Computed values

1. CdS (space group P-6m2): DFT (PBE) (remark: doubtful) average DOS within approximately ±0.2 eV of the Fermi level 0.135 states/eV per atom
2. hcp Ti, under an applied pressure of 12 GPa: DFT (PBEsol) average DOS within approximately ±0.2 eV of the Fermi level 0.991 states/eV per atom, average Fermi velocity 2.893 10⁵ m/s, Drude plasma energy ħω_p averaged over directions 4.264 eV, free-carrier plasma energy in the ab plane 4.185 eV, intraband plasma frequency ω_p (E ∥ c) 4.418 eV, direction-averaged ρλ 10.54 10⁻¹⁶ Ω m²; vs experiment: Ti (P63/mmc) at ambient pressure: plasma energy 2.52 eV (Drude fit by eye to infrared optical constants)
3. LiRhAl2 (space group Fm-3m): DFT (PBEsol) average DOS within approximately ±0.2 eV of the Fermi level 0.370 states/eV per atom, average Fermi velocity 8.186 10⁵ m/s, G_VRH 64.60 GPa, Young's modulus (Voigt–Reuss–Hill average) 166.1 GPa, elastic constant C11 170.8 GPa, elastic constant C12 108.0 GPa
4. TiMo2Si6 (space group C222, orthorhombic), +3% shear, axes [010] and [001]: DFT (PBEsol) average DOS within approximately ±0.2 eV of the Fermi level 0.393 states/eV per atom, strain energy per atom 5.501 meV per atom, stress in shear 4.323 GPa
5. HfSi (space group Cmmm, orthorhombic): r2SCAN meta-GGA average DOS within approximately ±0.2 eV of the Fermi level 0.421 states/eV per atom
6. Nb2W5 (space group C2/m), -1.5% biaxial strain in the (010) plane, other dimensions held: DFT (PBE) average DOS within approximately ±0.2 eV of the Fermi level 0.417 states/eV per atom, strain energy per atom 14.94 meV per atom, average of the two in-plane principal stresses (tension taken as positive) -10.06 GPa
7. ReFeAs (space group P-62m, hexagonal), under an applied pressure of 5 GPa: DFT (PBE) average DOS within approximately ±0.2 eV of the Fermi level 0.686 states/eV per atom, electron spin polarization in an energy window around E_F 25.42 %, maximum local spin moment 0.342 μ_B
8. Pt3PdSi4 (space group Pm, monoclinic), uniaxial ε_[100] = +1.5%, ε_⊥ = 0: DFT (PBEsol) average DOS within approximately ±0.2 eV of the Fermi level 0.241 states/eV per atom, strain energy per atom 2.780 meV per atom, uniaxial tensile stress (negative in compression) 3.960 GPa
9. Pb3Ge2Sn (space group P3m1, trigonal): r2SCAN+rVV10 average DOS within approximately ±0.2 eV of the Fermi level 0.181 states/eV per atom
10. HfNbO4 (space group I-4m2, tetragonal): LAK average DOS within approximately ±0.2 eV of the Fermi level 0.647 states/eV per atom
11. LaIr3Si2 (space group P6/mmm, hexagonal): DFT (PBE) average DOS within approximately ±0.2 eV of the Fermi level 0.318 states/eV per atom
12. ZrTe2, freestanding sheet: DFT (PBEsol) average DOS within approximately ±0.2 eV of the Fermi level 0.319 states/eV per atom